Calculated properties

CaYOF₃ (P4/nmm) | r2SCAN+rVV10 | mass density 4.23 g/cm³ | decomposition energy (negative if stable) 10 meV/atom | E_coh per atom 6.28 eV atom⁻¹
Hf₅GaSn₃ (P6₃/mcm) | r²SCAN | formation energy -0.5 eV atom⁻¹
MoSe2: monolayer MoSe2 with 1 F, 1 Mo and 1 O added, and 1 Se removed, structure 68348e | Our DFT code (PBEsol) | net change in energy since the start -2.62 eV
CN–Si₃–Br at +2% strain and an electron doping level of 2.5×10¹³ cm⁻² | Our DFT code (LDA, charged gate) | Stark shift of the band gap -51 meV
solid solution of 32 mol% GaAs in GaP, Be-doped at a level of 10^19.3 cm⁻³, grown under hydrogen (10^−1 bar, 1000 °C, anion share 0.5) and thermally annealed at 550 °C | HSE (33% exact exchange) defect energies in mass action (remark: in holes, at the solubility limit) | common logarithm of the doping limit per cubic centimetre 19.66
Li3LuBr6 (C2) | HSE | theoretical Eg^dir 5.77 eV
zinc-blende aluminum phosphide (F4̄3m) | HSE | theoretical Eg^dir 4.16 eV; vs measured: smallest direct gap 3.62 eV (zincblende, 298 K)
LiNi₂P₂ (I4/mmm), (100) facet, no spin | GGA-PBE | workfunction 4.6 eV
claudetite II (arsenic(III) oxide) | DD-r2SCANH with spin-orbit coupling | theoretical band gap 6.3 eV; vs measured: band gap 4.0 eV (monoclinic)
LiYF4 (I41/a) | r²SCAN | mass density 4.00 g/cm³ | decomposition energy (negative if stable) -10 meV/atom | E_coh per atom 5.58 eV atom⁻¹; vs measured: density 3.99 g/cm³ (tetragonal, single crystal, undoped)
LaCuBi₂ (I4/mmm) | r²SCAN | formation energy -0.6 eV atom⁻¹
sodium-doped SnS with a dopant concentration of 10^18 cm⁻³, annealed at 275 °C after growth at 685 °C, an anion share of 1 and a hydrogen partial pressure of 10^−2.5 bar | HSE (33% exact exchange) defect energies in mass action (remark: hydrogen from H2 or its compound with the anion, whichever gives it the lower chemical potential) | log₁₀ of the free-hole density nh in cm⁻³ 19.72 | log₁₀ of the charge carried by compensating defects in e per cm³ 15.34 | dopant chemical potential relative to saturation -0.535 eV
HgWO4 (C2/c) | r2SCAN+rVV10 | mass density 9.31 g/cm³ | decomposition energy (negative if stable) -35 meV/atom | E_coh per atom 5.16 eV atom⁻¹; vs measured: density 9.212 g/cm³ (monoclinic)
barium magnesium fluoride (BaMgF₄) (Cmc2₁) | r²SCAN | mean atomic volume 14 Å3/atom; vs measured: volume 14.53 Å³/atom (250 K, diffraction)
antimonyl chloride (SbOCl) (P2₁/c) | r2SCAN with spin-orbit coupling | r2SCAN spin splitting at the valence band maximum 0.000 meV | r2SCAN Rashba coefficient αR at the valence band maximum 0.00 eV Å | conduction-band-edge spin splitting calculated with r²SCAN 0.000 meV | r²SCAN conduction-band-edge Rashba constant 0.00 eV Å | valley splitting at the valence band maximum (r2SCAN) 0.000 meV
Nb₅Ga₄ (P6₃/mcm), (101̄2) facet | r²SCAN | specific surface energy 2.2 J m-2
CuInSe2, doped with 10^19 cm⁻³ Mg, grown at 850 °C with anion share 1 and copper share 1 | VASP (PBEsol with hybrid band edges) (remark: a lower limit) | log10 of the solid solubility limit in atoms/cm³ 21.50
half-Heusler TiFeSb | r²SCAN | magnetization M 0.3 μB per atom
sodium bismuthate (NaBiO₃) (R3c) | r²SCAN | mass density 7.06 g/cm³ | E_coh per atom 3.61 eV atom⁻¹; vs measured: NaBiO3 (R-3): density 6.5 g/cm³ (given as relative density)
Eu2BeSiF2 (R3m) | r²SCAN | mass density 5.85 g/cm³ | E_coh per atom 4.65 eV atom⁻¹ | DOS(EF) 0.342 per eV per atom
AcBO₃ (Pm3̄m) | r²SCAN | formation energy -2.3 eV atom⁻¹
Hg₂AsCl₂ (P2₁/c) | r²SCAN | mean atomic volume 26 Å3/atom; vs measured: Hg2AsCl2 (C2/m): volume 25.18 Å³/atom (diffraction)
Al₂WO₆ (P3̄1m) | HSE | theoretical band gap 3.8 eV
Sr₂InN (Pmma) | r2SCAN+rVV10 | mean atomic volume 27 Å3/atom
Ba₃Ga₂O₅Br₂ (I4/mmm) | r2SCAN+rVV10 | magnetization M 0.0 μB per atom
2H β-gallium selenide, (0001) facet | r2SCAN+rVV10 | ionization potential 5.7 eV; vs measured: GaSe (phase not stated): ionisation energy 5.4 eV
K₂Zn₂O₃ (P2₁/c) | r²SCAN | mass density 4.12 g/cm³ | decomposition energy (negative if stable) 1 meV/atom | E_coh per atom 3.43 eV atom⁻¹
Lu₂CI₂ (R3̄m) | optB86b-vdW | interlayer sliding barrier 1.02 meV/Å^2
Ag with 0.12% Bi, 80 nm grains and Σ5(100) twist boundaries | VASP (PBEsol) with Borisov's relation | activation energy for Ag diffusion at the annealed coverage 0.649 eV | solute concentration in the bulk of the grains 0.077 at% | energy of segregation -0.399 eV
Pd₂Au₂ZnGa₃ (P1) | r²SCAN | mass density 11.80 g/cm³ | decomposition energy (negative if stable) 33 meV/atom | E_coh per atom 3.54 eV atom⁻¹ | DOS(EF) 0.17 per eV per atom
WC on 2.2 nm HfO2 and 0.5 nm SiO2, oxygen plane with 1 C and 2 N | PBEsol interface line-up with HSE06 oxide band edges | Φm,eff 4.40 eV
ThRh₃B (Pm3̄m) | r²SCAN | mean atomic volume 15 Å3/atom